{"compound": "wurtzite aluminium phosphide", "space_group": "P6_3mc", "method": "PET-OMAD-S (machine-learned potential)", "cell volume per atom [Å³ per atom]": 20.5}
{"compound": "ScNiGa5", "space_group": "P4/mmm", "method": "DFT-LDA", "DOS near E_F (about ±0.2 eV) [states/eV per atom]": 0.341}
{"compound": "AlBN2", "space_group": "Pmc2_1", "method": "r2SCAN meta-GGA", "frequency of the lowest Γ-point optical mode (negative values denote imaginary frequencies) [cm⁻¹]": 264.4, "average lattice thermal conductivity at 300 K [W m⁻¹ K⁻¹]": 61.04, "directionally averaged lattice thermal conductivity at 300 K without isotope scattering [W m⁻¹ K⁻¹]": 62.09}
{"compound": "Y2Pt2In", "space_group": "Immm", "method": "DFT-LDA", "heat of formation [eV atom⁻¹]": -1.06}
{"compound": "orthorhombic lanthanum scandate", "system": "+1.6% biaxial strain parallel to (001)", "method": "HSE06 hybrid DFT", "cell volume per atom [Å³ per atom]": 13.5, "measured": "unstrained LaScO3 (Pnma): volume = 13.31 Å³/atom (diffraction)"}
{"compound": "MgLa3Y2", "space_group": "P4/mmm", "method": "SevenNet-0 (machine-learned potential)", "VRH shear modulus G [GPa]": 4.60, "E_Hill [GPa]": 13.14, "elastic constant C11 [GPa]": 32.50, "elastic constant C12 [GPa]": 29.85, "elastic constant C13 [GPa]": 27.87, "elastic constant C33 [GPa]": 45.12}
{"compound": "Ti3Pt3Pb2Si", "space_group": "P3m1", "method": "MS2", "remark": "doubtful: it includes the strain energy of another functional's geometry", "heat of formation [eV atom⁻¹]": -0.61}
{"compound": "TiGe", "space_group": "P213", "method": "BEEF-vdW", "DOS near E_F (about ±0.2 eV) [states/eV per atom]": 1.015}
{"compound": "LiMg2NS", "space_group": "P4/mmm", "method": "r2SCAN meta-GGA", "onset energy of strong light absorption (abs. coeff. 10/μm) [eV]": 3.784, "reflectance (589 nm) [%]": 17.70, "refractive index at 589 nm": 2.453, "optical extinction coefficient at a wavelength of 589 nm": 0.000, "refractive index at 193 nm": 2.599, "optical extinction coefficient at a wavelength of 193 nm": 1.859}
{"compound": "Hf3Zn2Sn", "space_group": "P4/mmm", "method": "LAK", "cell volume per atom [Å³ per atom]": 19.8}
{"compound": "Au3O2", "space_group": "R-3m", "method": "DFT-LDA", "cell volume per atom [Å³ per atom]": 15.5}
{"compound": "KCaBr3 (potassium calcium bromide)", "space_group": "Cmcm", "system": "-2.25% biaxial strain parallel to (001)", "method": "HSE06 hybrid DFT", "unit cell dimension a [Å]": 4.192, "unit cell dimension b [Å]": 14.02, "c-axis length [Å]": 10.94, "density [g cm⁻³]": 3.294, "⟨d_NN⟩ [Å]": 2.970, "smallest first-neighbour distance of calcium [Å]": 2.897}
{"compound": "In5P2As2Sb", "space_group": "I-4m2", "method": "PET-OMat-S (machine-learned potential)", "heat of formation [eV atom⁻¹]": -0.18}
{"compound": "NiPtPd8Bi2", "space_group": "C2/m", "system": "external pressure of 1.5 GPa", "method": "HSE06 hybrid DFT", "cell volume per atom [Å³ per atom]": 15.8}
{"compound": "ZrIr2", "space_group": "Cmmm", "method": "DFT (PBEsol)", "remark": "without LO-TO splitting", "highest optical phonon frequency at Γ [cm⁻¹]": 250}
{"compound": "V4Au", "space_group": "I4/m", "system": "on the lattice of Ta4Au", "method": "DFT (PBEsol)", "frequency of the lowest Γ-point optical mode (negative values denote imaginary frequencies) [cm⁻¹]": 73.51}